formula & symmetry & case & method & remark & result & experimental value \\
\hline
hexagonal V$_{4}$AgGaC$_{2}$ & No. 187 & - & r2SCAN & - & electronic density of states near the Fermi level (within about 0.4 eV) 0.572 states/eV per atom & - \\
trigonal tantalum disilicide & No. 153 & tin replacing tantalum, sublattice concentration 1/9 & LDA & doubtful: it includes the strain energy of another functional's geometry & energy of substitution 5.24 eV & - \\
monoclinic Pb$_{3}$Zn$_{2}$S$_{2}$Te$_{3}$ & No. 8 & - & PBEsol & doubtful & electron effective mass 0.24 mₑ & - \\
In2GaAlAs4 & I-42m & neutral In interstitial, 40-atom cell, from the pure elements & PET-OMAD-S (machine-learned potential) & - & formation enthalpy 1.88 eV & - \\
rhombohedral Sr$_{3}$Bi$_{2}$Se$_{6}$ & No. 166 & neutral selenium vacancy (next to 6 Sr), 33-atom host supercell & rVV10 & - & calculated highest occupied to lowest unoccupied eigenvalue gap 0.000 eV & - \\
(110) Heusler ZrNi$_{2}$Ga surface & No. 225 & film 8.5 angstroms in thickness & rev-vdW-DF2 & - & work function φ 4.04 eV & - \\
Nb5VMoMn & Amm2 & - & SevenNet-0 (machine-learned potential) & - & ΔE$_{f}$ -0.04 eV per atom & - \\
magnesium oxide & - & vanadium replacing magnesium, sublattice concentration 1/27 & PBEsol+SOC & doubtful & calculated largest energy gap near the Fermi level 3.611 eV & undoped MgO (Fm-3m): band gap 7.7 eV (approximate) \\
orthorhombic VMo$_{2}$TaS$_{8}$ & No. 25 & bismuth replacing molybdenum (site 2 of 2), sublattice concentration 1/4 & OFR2 & doubtful: it includes the strain energy of another functional's geometry & energy of substitution 5.09 eV & - \\
cubic Rh$_{3}$Sn$_{7}$ & No. 229 & neutral tin vacancy (4-fold site), 40-atom host supercell & r2SCAN & - & electronic density of states near the Fermi level (within about 0.4 eV) 0.347 states/eV per atom & - \\
(100) monoclinic Zr$_{2}$In surface & No. 12 & film 11.5 angstroms in thickness & HSE06 & - & work function φ 4.46 eV & - \\
(11-20) rhombohedral Sr$_{2}$NiCu surface & No. 160 & film 6.2 angstroms in thickness & HISS & - & calculated band gap 0.00 eV & - \\
monoclinic CuIn$_{4}$ & No. 12 & neutral interstitial nitrogen, 30-atom simulation cell, In-rich chemical potentials & PET-OMAD-S (machine-learned potential) & - & formation enthalpy 1.16 eV & - \\
Zn4Sn3SiP8 & C2 & - & HSE06 & - & calculated band gap 1.98 eV & - \\
tetragonal Hf$_{4}$AlP & No. 124 & - & r2SCAN+SOC & doubtful: it includes the strain energy of another functional's geometry & ΔE$_{f}$ -0.71 eV per atom & - \\
orthorhombic-I zirconia & - & - & r2SCAN & - & volume 11.3 A^3/atom & ZrO2 (P21/c): volume 11.74 Å³/atom (diffraction) \\
tetragonal Ga$_{3}$S$_{4}$ & No. 141 & - & WC+SOC & - & electronic density of states near the Fermi level (within about 0.4 eV) 0.267 states/eV per atom & - \\
CaLa2ThN4 & I4/mmm & (100) surface, 7.7 Å film & PBEsol & - & IP 2.81 eV & - \\
rhombohedral Ga$_{3}$N$_{2}$P & No. 146 & neutral interstitial oxygen, vs. pure elements, 24 atoms/cell & r2SCAN+D3(BJ)-ATM & - & formation enthalpy -0.62 eV & - \\
trigonal TaMo$_{2}$N$_{3}$ & No. 162 & - & HSEsol & - & calculated band gap 0.00 eV & - \\
orthorhombic AlIn$_{2}$Sb$_{3}$ & No. 44 & - & PET-OMAD-S (machine-learned potential) & - & energy relative to the composition-weighted average of InSb and AlSb in their Cmcm forms 20.82 meV per atom & - \\
zinc-blende CdSe & F-43m & (110) surface, 10.8 Å film & PBE0@PBE & - & calculated band gap 2.69 eV & bulk CdSe (sphalerite, F-43m): band gap 1.7 eV (300 K, direct) \\
tetragonal Ca$_{2}$ScPt$_{4}$Al$_{3}$ & No. 115 & neutral aluminum vacancy (8-fold site), 30-atom host supercell & r2SCAN & - & electronic density of states near the Fermi level (within about 0.4 eV) 0.481 states/eV per atom & - \\
monoclinic FeSb$_{4}$ & No. 5 & - & AM05+U & - & calculated largest energy gap near the Fermi level 0.440 eV; calculated highest occupied to lowest unoccupied eigenvalue gap 0.440 eV & - \\
Mg2Hf2Ti & I4/mmm & (110) surface, 4.2 Å film & HSE06 & doubtful: it includes the strain energy of another functional's geometry & surface energy σ 1.41 J/m2 & - \\
orthorhombic WMoS$_{3}$Se & No. 31 & - & HSE06+D3 & - & calculated band gap 1.55 eV & - \\
monoclinic Mg$_{3}$Hf$_{2}$TaN$_{6}$ & No. 12 & - & PBEsol & - & ΔE$_{f}$ -1.43 eV per atom & - \\
NiAlP & - & (110) film, around 12 Å in thickness, indices relative to the ordered structure's axes, outermost Al exchanged for Ga & HSE06 & - & calculated band gap 0.00 eV & - \\
Zn4CdIn3Ga4 & I4mm & - & PET-MAD-S 1.6 (machine-learned potential) & - & polycrystalline transverse sound velocity 1.288 km s⁻¹; Debye temperature from elastic wave velocities 161.8 K & - \\
cubic Fe$_{11}$Si$_{5}$ & No. 221 & - & r2SCAN & - & electronic density of states near the Fermi level (within about 0.4 eV) 0.706 states/eV per atom; spin polarization around the Fermi energy -7.48 %; maximum site-projected spin moment 2.773 μB & - \\
monoclinic Y$_{3}$Sc$_{5}$N$_{8}$ & No. 8 & - & HSE06 & - & calculated largest energy gap near the Fermi level 0.945 eV; calculated highest occupied to lowest unoccupied eigenvalue gap 0.945 eV & - \\
trigonal In$_{3}$GaSe$_{4}$ & No. 156 & lead replacing gallium, sublattice concentration 1/4 & rev-vdW-DF2 & doubtful: the moment doesn't fit the electron count, so bands are partly filled on this k-mesh & net magnetic moment of the simulation cell (spin only) 0.556 μB; maximum site-projected spin moment 0.074 μB & - \\